Formula, Symmetry, System, Functional, Computed band gap Eg [eV], observed
Pt3Ge, I4/mcm, -, r2SCAN meta-GGA, 0.00, -
hexagonal SiHBr3, P63, -, r2SCANh, 6.07, -
C12H10Cl2HgN2O4, P-1, -4.5% biaxial strain in the (001) plane, SCAN, 2.71, -
monoclinic PbCdLi2O4, P2/m, -, r2SCAN0, 3.01, -
tetragonal Pb2Ag2La, I4/mmm, -, PBEsol+D3, 0.00, -
PtRhCo8, P4/m, +1% biaxial strain in the (001) plane, DFT (PBEsol), 0.00, -
TaMoRuCo4Rh, Amm2, -, r2SCAN+rVV10+SOC, 0.00, -
NbSn2S6, C2/m, +3% uniaxial strain along [001], LDA (VWN), 0.00, -
PtS2, R-3m, at 4 GPa, DD-r2SCANH, 1.54, "PtS2 (P-3m1) at ambient pressure: band gap 0.7 eV (powder, quoted from Hulliger)"
trigonal Bi2AcLi2K, P-3m1, -, HSE06 hybrid DFT, 1.09, -
monoclinic Ni2Co2Ti3ZrGe4, Pm, P = 3 GPa, HSE06 hybrid DFT, 0.00, -
Fe2Mn3Pt2Ni, Pmm2, -, DFT (PBEsol), 0.00, -
CaMgYTaO6, F-43m, -, HSE06 hybrid DFT, 4.75, -
tetragonal NiW4Ta5, P4/mmm, -, HISS, 0.00, -
tetragonal digallium pentatelluride, I4/m, -, GW (G0W0@HSE06), 1.86, "Ga2Te5 (I4/m): smallest direct gap 1.36 eV (film, optical absorption corrected for scattering)"
monoclinic ordered Sn0.5Ge0.5O, Pc, biaxially strained by -0.5% in the (010) plane, HSE06 hybrid DFT, 2.48, -
orthorhombic Ni2WSi3, Pmc21, biaxially strained by -1.5% in the (100) plane, SCAN+rVV10, 0.00, -
monoclinic PbH4, C2/c, P = 2 GPa, HSE06+D3, 4.68, -
LiGaSe2, I-42d, -, HSE06 hybrid DFT, 3.15, "band gap 3.4 eV (powder, optical band gap)"
tetragonal Ta2PbK2O7, I4/mmm, -, HLE17, 2.17, -
triclinic copper(II) titanate, P-1, -, r2SCAN meta-GGA, 1.20, -
monoclinic W3Se4STe, Cm, P = 1 GPa, r2SCAN+rVV10, 0.97, -
trigonal Zn6IrEuBa, P3m1, -, HSE06 hybrid DFT, 0.00, -
PbFBr, Cmcm, started as Cmcm, rVV10, 2.79, -